When Sr$_2$CoMnO$_5$ [#123] is calculated with MACE-MPA-0 (machine-learned potential), the volume is 13.1 Å³/atom.
When VNbCN [R3m] is calculated with LDA, the volume is 9.7 Å³/atom.
We ran SevenNet-0 (machine-learned potential) on ordered Cs$_{0.75}$Rb$_{1.25}$O [#8] (ordered Cm structure with 42% unlike-atom pairs) (remark: doubtful: it relaxed to a cell whose proportions differ from the given one's by over 8%) and found that its volume is 38.6 Å³/atom.
When ordered Si$_{0.5}$Ge$_{0.25}$Sn$_{0.25}$ [#115] (-0.5% biaxial strain parallel to (110)) is calculated with GFN1-xTB (tight binding), the volume is 24.8 Å³/atom.
Experiment gives unstrained LiOH (P4/nmm) a volume of 9.08 Å³/atom (diffraction). We ran PBEsol on LiOH [R3m] (-4.5% uniaxial strain along [0001]) and found that its volume is 7.3 Å³/atom.
When CoMnNi [P3m1] is calculated with PBEsol (remark: doubtful), the volume is 10.1 Å³/atom.
When PdPt$_2$Ni [#47] is calculated with EAM (force field), the volume is 13.8 Å³/atom.
We ran Stillinger-Weber (force field) on Cd2STe [P3m1] and found that its volume is 29.1 Å³/atom.
When IrPtNi$_6$Si$_8$ [#6] (+1.2% biaxial strain parallel to (001)) is calculated with PBEsol, the volume is 12.7 Å³/atom.
We ran PET-MAD-S 1.6 (machine-learned potential) on HfTi$_8$ [#38] (+2% biaxial strain parallel to (001)) and found that its volume is 18.2 Å³/atom.
We ran PBE on Mg2AsCl [R3m] (+0.75% uniaxial strain along [0001]) and found that its volume is 27.5 Å³/atom.
When ordered Si$_{0.5}$Sn$_{0.5}$ [#160] (-3% biaxial strain parallel to (0001)) is calculated with GFN1-xTB (tight binding), the volume is 26.5 Å³/atom.
When Na$_2$H$_2$OTe [#6] is calculated with PBEsol, the volume is 17.6 Å³/atom.
We ran PET-MAD-S 1.6 (machine-learned potential) on Ga$_4$Al$_3$N$_3$As$_4$ [#160] and found that its volume is 17.4 Å³/atom.
As measured, unstrained LaCuOS (P4/nmm) has a volume of 17.00 Å³/atom (diffraction). When LaCuOS [#129] (+1.5% biaxial strain parallel to (110)) is calculated with PBE+U, the volume is 17.9 Å³/atom.
Experiment gives unstrained Al2O3 (R-3c) a volume of 8.53 Å³/atom (diffraction). We ran rigid-ion Morse (force field) on Al2O3 [R3m] (+1.5% uniaxial strain along [11-20]) and found that its volume is 8.8 Å³/atom.
When BaSrTa$_2$O$_6$ [#123] is calculated with PBE, the volume is 13.7 Å³/atom.
Experiment gives NaOH (P21/m) a volume of 10.98 Å³/atom (diffraction). When orthorhombic NaOH is calculated with PBE, the volume is 11.4 Å³/atom.
When MgZnSiO$_4$ [#74] is calculated with rigid-ion Morse (force field), the volume is 9.5 Å³/atom.
We ran PET-OMat-S (machine-learned potential) on AgAuS [Fddd] (+1.2% biaxial strain in the (001) plane) and found that its volume is 21.6 Å³/atom.
When SrSnNCl [#160] is calculated with PET-MAD-S 1.6 (machine-learned potential), the volume is 23.6 Å³/atom.
We ran PET-OMat-S+D3(BJ) (machine-learned potential) on RbNa5S6 [Amm2] (+3% biaxial strain in the (010) plane) and found that its volume is 24.4 Å³/atom.
We ran PET-OMAD-S+D3(BJ) (machine-learned potential) on Cd2SeTe [P-4m2] (-1.6% biaxial strain in the (001) plane) and found that its volume is 29.8 Å³/atom.
When InP (F-43m) is measured, the volume is 25.41 Å³/atom (diffraction). We ran AM05 on zinc-blende InP [F-43m] and found that its volume is 25.6 Å³/atom.